Calculated properties

Ba2MgCl4I2 in I4/mmm, #139, pressure: 1.5 GPa; PET-MAD-S 1.6 (machine-learned potential); average volume per atom: 35 A^3/atom
zinc-blende GaN; r2SCAN+D4; average volume per atom: 11 A^3/atom [lab value: GaN (P63mc): volume = 11.52 Å³/atom (diffraction)]
PbHgSeTe in R3m, #160; PET-OMat-S (machine-learned potential); average volume per atom: 30 A^3/atom
NaLaHf2Te6 in Amm2, #38; PBE; average volume per atom: 36 A^3/atom
AgHgI2 in P3m1; PET-OMAD-S (machine-learned potential); average volume per atom: 38 A^3/atom
Si; r²SCAN; average volume per atom: 20 A^3/atom [lab value: volume = 20.02 Å³/atom (diffraction)]
SiGe in Cm, #8; r²SCAN; average volume per atom: 21 A^3/atom
Ni2GaSb in Pmn21, +1.2% biaxial strain in the (001) plane; PBEsol; average volume per atom: 15 A^3/atom
Be in P63/mmc, #194, biaxially strained by -1.6% in the (0001) plane; optB86b-vdW; average volume per atom: 8 A^3/atom [lab value: unstrained Be (P63/mmc): volume = 8.11 Å³/atom (diffraction)]
CdSe in Fm-3m, #225, starting from the Pmmn structure; LDA; average volume per atom: 21 A^3/atom [lab value: CdSe (P63mc): volume = 28.05 Å³/atom (diffraction)]
ZrTa2C3 in P-3m1, +1.2% biaxial strain in the (0001) plane; r²SCAN; average volume per atom: 12 A^3/atom
Cu2O in Pn-3m, +1% biaxial strain in the (111) plane; PET-MAD-S 1.6 (machine-learned potential); average volume per atom: 13 A^3/atom [lab value: unstrained Cu2O (Pn-3m): volume = 12.97 Å³/atom (diffraction)]
Sn2Si2CGe3 in Amm2, #38, +1.5% uniaxial strain parallel to [010]; PBEsol; average volume per atom: 21 A^3/atom
Rb4AsF in R-3m, #166; SevenNet-0 (machine-learned potential); average volume per atom: 34 A^3/atom
Zn2SSe in P3m1, #156, biaxially strained by +3% in the (0001) plane; LDA; average volume per atom: 21 A^3/atom
beta-AgBiSe2; r²SCAN; average volume per atom: 25 A^3/atom [lab value: volume = 24.77 Å³/atom (diffraction)]
Pb2SiC2 in R3m; PBEsol; average volume per atom: 19 A^3/atom
SnSTe in R3m; PBE; average volume per atom: 28 A^3/atom
SnGe in R3m, +1% biaxial strain in the (0001) plane; PET-MAD-S 1.6 (machine-learned potential); average volume per atom: 30 A^3/atom
In3AlSb4 in Pm, #6, +2% uniaxial strain parallel to [100]; SevenNet-l3i5 (machine-learned potential); average volume per atom: 35 A^3/atom
Li2TiSiO5 in P4/nmm, #129, biaxially strained by -0.75% in the (001) plane; r²SCAN; average volume per atom: 10 A^3/atom
MgCdSe2 in I-42d, #122; PBEsol+D3; average volume per atom: 27 A^3/atom
WTiV2O8 in C2/m, #12; PBE; average volume per atom: 11 A^3/atom
BaCaHfZrO6 in I-4, +1% biaxial strain in the (100) plane; MACE-MPA-0 (machine-learned potential); average volume per atom: 14 A^3/atom
greenockite (CdS); PBE; average volume per atom: 26 A^3/atom [lab value: volume = 25.12 Å³/atom (diffraction)]
AuCu3-type LaBi3; r²SCAN; average volume per atom: 31 A^3/atom
Zr2TiN3 in P21/m, #11, biaxially strained by +1% in the (010) plane; PBEsol; average volume per atom: 11 A^3/atom
Sr2Cu3O4Br2 in I4/mmm, #139; PBEsol; average volume per atom: 18 A^3/atom [lab value: volume = 18.22 Å³/atom (diffraction)]
GeTiO4 in P63mc, #186; PBEsol; average volume per atom: 23 A^3/atom
In4TeSe2S in Fmm2, #42, biaxially strained by -3% in the (001) plane; PBE; average volume per atom: 29 A^3/atom
MgTiAgTl in F-43m; PBE; average volume per atom: 20 A^3/atom
NaNiO2 in P-1, #2; PBEsol; average volume per atom: 10 A^3/atom [lab value: NaNiO2 (C2/m): volume = 9.98 Å³/atom (diffraction)]